Calculated properties

Sr<sub>3</sub>Ca<sub>2</sub>ZnN<sub>3</sub>Cl<sub>3</sub> (space group Cm, monoclinic) by mBEEF -> atomic volume 20.9 Å³ per atom
VP (vanadium phosphide) (space group I4<sub>1</sub>md, tetragonal) by TPSS -> atomic volume 13.1 Å³ per atom; vs lab value: VP (P63/mmc): volume = 13.62 Å³/atom (diffraction)
Hf<sub>2</sub>RuN<sub>3</sub> (space group Immm, orthorhombic) by SG4 -> atomic volume 10.8 Å³ per atom
PbB2S4 (space group I422) by LDA -> atomic volume 18.0 Å³ per atom